How well do first-principles methods describe half-Heusler LiGaSi?

### Volume
| source | value | notes |
|---|---|---|
| vdW-DF-C09 | 16.84 Å³/atom | calculated |
| MS2 | 16.95 Å³/atom | calculated |
| DFT-PBE | 16.92 Å³/atom | calculated |
| rVV10 | 17.41 Å³/atom | calculated |
| DFT (LDA) | 15.81 Å³/atom | calculated |
| PET-OMAD-S (machine-learned potential) | 16.67 Å³/atom | calculated |
| PET-OMat-S (machine-learned potential) | 16.91 Å³/atom | calculated |
| AM05 | 16.86 Å³/atom | calculated |
| MACE-MPA-0+D3(BJ) (machine-learned potential) | 16.1 Å³/atom | calculated |
| DFT-PBEsol | 16.78 Å³/atom | calculated |
| DFT (r2SCAN) | 16.5 Å³/atom | calculated |
| LAK | 17.21 Å³/atom | calculated |
| HSEsol | 16.45 Å³/atom | calculated |
| PET-OMat-S+D3(BJ) (machine-learned potential) | 16.07 Å³/atom | calculated |
| expt. | 18.83 Å³/atom | diffraction |

### Lattice constant a
| source | value | notes |
|---|---|---|
| DFT-PBEsol | 5.841 Å | calculated |
| DFT (r2SCAN) | 5.83 Å | calculated |
| expt. | 6.091 Å | diffraction |